First-principles data

ordered TiGe$_{0.5}$Si$_{1.5}$(110) slab in #20, 17.9 Å film by PBE (remark: doubtful: it includes the strain energy of another functional's geometry) → surface energy 1.63 J/m²
Al$_2$Ga$_4$N$_5$P in #156, point defect Sn$_\text{Al}$ (next to 4 N), 1 in 8 by PBE (remark: doubtful: it includes the strain energy of another functional's geometry) → substitution energy 4.46 eV
ordered Mg$_{0.5}$Cd$_{0.5}$Se(100) slab in #31, 8.5 Å film by PET-OMat-S (machine-learned potential) → surface energy 0.35 J/m²
ordered MgSi$_{0.25}$Ge$_{0.75}$N$_2$ in #1 by PBE+D3 (remark: doubtful: it includes the strain energy of another functional's geometry) → energy of mixing from MgGeN2 and MgSiN2 in the Pna21 structure 5.036 meV/atom
WMoSi4 in Pmmn, (010) surface, 7.9 Å film by PBE → density of states within about 0.2 eV of the Fermi level 0.535 states/eV per atom
ordered K$_{0.5}$Na$_{0.5}$Ta$_{0.5}$Nb$_{0.5}$O$_3$ in #47 by HSE06 → computed band gap 3.16 eV
3R-WS2 in R3m, sheet, 2 layers by r²SCAN+D3(BJ) → computed band gap 1.48 eV [experiment: WS2 (R3m): optical gap = 1.95 eV (film, 1 layer, 295 K, micro-photoluminescence peak)]
B2 AgSc by revPBE → density of states within about 0.2 eV of the Fermi level 0.817 states/eV per atom, mean Fermi velocity 4.508 10⁵ m/s
CoMnS$_2$ in #164 by PBE → net moment 0.56 μB per atom
NbSeTe in P63mc, sheet, 1 layer by LDA (remark: doubtful) → work function 5.29 eV
BiSbSeTe$_2$ in #160, atomically thin sheet, 2 layers by r²SCAN+D3(BJ) (remark: doubtful: differences from other cells or methods may come from unequal k-meshes, smearings or other settings) → mean electron mass 0.10 electron masses
GeCrTe$_3$, vanadium dopant on a Cr site in a sheet, 25% V by HSE06 (remark: doubtful) → computed widest gap near the Fermi level 1.014 eV